compound, space group, case, theory, remark, result, measured
tetragonal CaRh2TlSi, "I4mm, #107", at 5 GPa, HSE, -, atomic volume 18 A^3/atom, -
monoclinic CuSi2P3, "Cm, #8", -, r²SCAN+rVV10, -, atomic volume 18 A^3/atom, -
tetragonal La3Zn2Ga, "P4/mmm, #123", -, PET-OMat-S (machine-learned potential), -, bulk elastic modulus 46 GPa, -
rhombohedral Rb3LuCl6, "R-3, #148", -, HSE, -, atomic volume 36 A^3/atom, -
beta-MoGe2, "I4/mmm, #139", -, r²SCAN+D3(BJ)-ATM, -, atomic volume 15 A^3/atom, MoGe2 (Pnma): volume = 15.65 Å³/atom (diffraction)
orthorhombic ordered CaSe0.25Te0.75, "Cmmm, #65", -3% uniaxial strain along [010], r²SCAN, -, frequency of the lowest Γ-point optical mode (negative values denote imaginary frequencies) 61.46 cm⁻¹; direction-averaged optical dielectric constant 5.789; direction-averaged n(0) 2.406, -
chalcopyrite CuAlTe2, -, -, GGA-PBEsol, -, atomic volume 27 A^3/atom, -
orthorhombic Li2SbTe, "Amm2, #38", -, HSE, -, ΔHf -0.5 eV per atom, -
K5H4F, R-3m, +2.4% shear strain between [0001] and [11-20], r²SCAN, -, E(ε) − E(0) 0.540 meV atom⁻¹; τ 0.333 GPa, -
trigonal ordered Li0.5Na0.5AgSe, "P-3m1, #164", -, HSE, -, atomic volume 21 A^3/atom, -
orthorhombic PrCoCuB2, "F222, #22", -, PBEsol+SOC, doubtful: the cell and its end members may not have kept one structure, ΔH_mix relative to PrCo2B2 (I4/mmm) and PrCu2B2 (I4/mmm) 133.4 meV atom⁻¹, -
tetragonal MoCuNi2, "I4/mmm, #139", -, HISS, -, calculated VBM–CBM gap 0.0 eV, -